ErCoGa (Pnma); GGA-PBE; formation energy per atom: -0.49 eV per atom
ScYB4N6 (#8); r²SCAN; volumetric mass density: 4.344 g/cc; mean nearest-neighbor separation: 1.680 angstrom; a-axis length: 5.009 angstrom; cell length b: 8.958 angstrom; c-axis length: 4.449 angstrom; ∠(a, c) of the conventional cell: 90.23 °
InGaAsBi (#160); r2SCAN+SOC (remark: without LO-TO splitting); highest phonon wavenumber at q = 0 (without LO–TO splitting): 231 cm^-1
ScCsRb2F6 (#87), -1.2% (110) biaxial strain; DFT-LDA; total energy per atom referenced to zero strain: 1.469 meV per atom; average in-plane stress (tensile positive): -1.046 GPa
ordered Mg0.5Hg0.5O (#8); GGA-PBE; formation energy per atom: -1.36 eV per atom
Bi2Te2S (R-3m); PBEsol+D3(BJ); calculated band-gap energy: 0.00 eV [measured: band gap 0.22 eV (polycrystal, from the Seebeck coefficient against temperature)]
CrFeInO4 (#160); PET-OMat-S (machine-learned potential) (remark: without LO-TO splitting); highest phonon wavenumber at q = 0 (without LO–TO splitting): 590 cm^-1
H4MnO2Br2 (#12), +2% axial strain in the [010] direction; r²SCAN (remark: not the ground state); largest O–ligand distance in the first coordination shell: 0.976 angstrom; mean transverse normal strain: -0.546 %
SnO (tin monoxide), 2D sheet; DFT-LDA; E_vac − E_CBM: 2.78 eV
ordered PbS0.5Se0.5 (#156); PET-MAD-S 1.6 (machine-learned potential); lowest q = 0 optical phonon frequency ν_opt (minus sign if imaginary): 39.38 cm^-1
β′-molybdenum trioxide (#14); rVV10; volume per atom: 13.4 Å3/atom [measured: volume 13.34 Å³/atom (diffraction)]
α-cristobalite germanium dioxide (#92); GGA-PBEsol; volumetric mass density: 3.899 g/cc; a-axis length: 4.981 angstrom [measured: a = 4.99, c = 7.06 Å (α-cristobalite type); GeO2 (rutile, P42/mnm): density 6.2777 g/cm³ (298 K, X-ray density)]
GaIn3PSb3 (#25); GGA-PBEsol; volume per atom: 30.6 Å3/atom
GaTe (gallium telluride), 2D sheet, +1.5% in-plane biaxial strain; r²SCAN; ionization potential: 5.46 eV
Zr2HfLi (#25), at 1.5 GPa; GGA-PBEsol; largest Hf–ligand distance in the first coordination shell: 3.190 angstrom; change in cell volume: -2.029 %
AlGaIn2O6 (#187), at 6 GPa; GGA-PBE; lowest q = 0 optical phonon frequency ν_opt (minus sign if imaginary): 87.82 cm^-1